First-principles data

Task: estimate the MACE-MPA-0 (machine-learned potential) result for CoIr2Ni3Si6 (space group P4mm).
Answer: lowest optical phonon at the zone centre (negative if imaginary) 62.31 cm⁻¹

Task: estimate the DFT (PBEsol) result for In2Si2O7 (space group P21/m, monoclinic).
Answer: mean electron effective mass 0.32 m_e

Task: estimate the DFT-LDA result for layered perovskite K2SrTa2O7.
Answer: formation energy -3.1 eV/atom

Task: estimate the revPBE0 result for Rb2CsNbO4 (space group Aem2, orthorhombic) (remark: doubtful: it includes the strain energy of another functional's geometry).
Answer: energy relative to the I-42m order 13.90 meV/atom

Task: estimate the r2SCAN meta-GGA result for AgAlTiSe4 (space group I-4, tetragonal) (on the lattice of AgAlSnSe4).
Answer: hole mass (harmonic mean over directions) 1.173 m_e

Task: estimate the PET-OMat-S (machine-learned potential) result for PtCo4Ni3 (space group Pmm2, orthorhombic) (-1% biaxial strain in the (010) plane).
Answer: energy relative to the unstrained cell 1.805 meV/atom and mean in-plane stress, positive in tension -2.519 GPa

Q: What does SevenNet-0 (machine-learned potential) give for TaAg8 (space group I4/mmm, tetragonal)?
A: The lowest optical phonon at the zone centre (negative if imaginary) is 76.22 cm⁻¹.

Q: What does MACE-MPA-0 (machine-learned potential) give for NbPd (space group P4/mmm, tetragonal)?
A: The volume is 16 Å³/atom.

Task: estimate the HSE06 hybrid DFT result for Mg2Zn3S2Se3 (space group Imm2).
Answer: longest distance from Mg to its first shell of neighbours 2.552 Å

Q: What does r2SCAN+D3(BJ) give for C (space group I4/mmm)?
A: The density of states within about 0.2 eV of the Fermi level is 0.384 states/eV per atom and the mean Fermi velocity is 8.360 10⁵ m/s.

Q: What does r2SCAN+rVV10 give for MnVO4 (space group Pmc21, orthorhombic)?
A: The formation energy is -2.3 eV/atom.

Task: estimate the rVV10 result for C7H9NO2S (space group P1) (+1.5% biaxial strain in the (100) plane) (remark: doubtful: the cell isn't fully relaxed).
Answer: calculated band gap 4.0 eV

Q: What does r2SCAN meta-GGA give for Hf6C2B (space group P-31c, trigonal)?
A: The density of states within about 0.4 eV of the Fermi level is 0.649 states/eV per atom and the energy relative to the P-31m order with 67% unlike pairs is 2.257 meV/atom.

Task: estimate the DFT (PBEsol) result for AgZnGaSe3 (space group Cm) (+0.5% uniaxial strain along [010]).
Answer: energy relative to the unstrained cell 0.107 meV/atom, uniaxial stress, positive in tension 0.289 GPa and density of states within about 0.2 eV of the Fermi level 0.036 states/eV per atom

Q: What does HSE06 hybrid DFT give for Zn5In2S8 (space group I-4m2, tetragonal) (-1.6% uniaxial strain along [110])?
A: The mean electron effective mass is 0.20 m_e.

Task: estimate the HSE06 hybrid DFT result for NbSe (space group P4/nmm, tetragonal).
Answer: density of states within about 0.2 eV of the Fermi level 0.619 states/eV per atom

Task: estimate the DFT-LDA result for Ru7Si2O12 (space group C2/c, monoclinic).
Answer: calculated band gap 0.0 eV

Q: What does HISS give for Ti4InC2O (space group P-6m2, hexagonal) (remark: without LO-TO splitting)?
A: The highest zone-center phonon frequency is 698 cm-1.

Q: What does r2SCAN meta-GGA give for VW3 (space group Immm, orthorhombic) (-1.6% biaxial strain in the (010) plane)?
A: The lattice constant a is 3.080 Å, the lattice constant b is 4.491 Å, the lattice constant c is 8.679 Å, the density is 16.66 g/cm³, the mean distance to the nearest neighbour is 2.654 Å and the shortest distance from V to its first shell of neighbours is 2.647 Å.

Task: estimate the rev-vdW-DF2 result for HfTaSnS6 (space group P3m1, trigonal).
Answer: formation energy -1.1 eV/atom

Task: estimate the MACE-MPA-0 (machine-learned potential) result for KAuS2O8 (space group P-1, triclinic).
Answer: volume 16 Å³/atom
Experiment gives KAuS2O8 (C2/c) a volume of 13.87 Å³/atom (diffraction).

Task: estimate the PET-OMat-S (machine-learned potential) result for Fe3AlGe2 (space group P6/mmm) (remark: without LO-TO splitting).
Answer: highest zone-center phonon frequency 373 cm-1

Task: estimate the optB88-vdW result for HfRuGe (space group Pnma, orthorhombic) (+1% biaxial strain in the (100) plane, other dimensions held).
Answer: density of states within about 0.4 eV of the Fermi level 0.433 states/eV per atom

Q: What does optPBE-vdW give for Ba3FeSn2O9 (space group P-3m1, trigonal) (+0.8% uniaxial strain along [11-20])?
A: The volume is 14 Å³/atom.

Task: estimate the TPSS result for 75R-SiC (space group R3m).
Answer: calculated smallest direct gap 3.045 eV
When SiC (cubic, F-43m) is measured, the smallest direct gap is 6.0 eV (300 K).

Q: What does DFT (PBEsol) give for InGa5B2N8 (space group R3m, rhombohedral)?
A: The volume is 10 Å³/atom.

Task: estimate the r2SCAN meta-GGA result for La4PdAuSn8 (space group Cm, monoclinic).
Answer: density of states within about 0.4 eV of the Fermi level 0.341 states/eV per atom

Q: What does DFT (PBEsol) give for LaCoAl6 (space group P4/mmm, tetragonal)?
A: The density of states within about 0.2 eV of the Fermi level is 0.416 states/eV per atom.

Q: What does BEEF-vdW give for Hg3Pb2S2Te3 (space group Cm, monoclinic)?
A: The formation energy is -0.2 eV/atom.

Q: What does SG4 give for Ag3AuS2 (space group R32, rhombohedral)?
A: The volume is 23 Å³/atom.
In experiments on Ag3AuS2 (P4132), the volume is 19.13 Å³/atom (diffraction).

Task: estimate the WC result for Mo3Co2Ni (space group P-6m2, hexagonal).
Answer: net magnetic moment 0.2 μB/atom

Task: estimate the rSCAN result for SiGe7 (space group P-4m2, tetragonal) (at 1.5 GPa).
Answer: hole mass (harmonic mean over directions) 0.094 m_e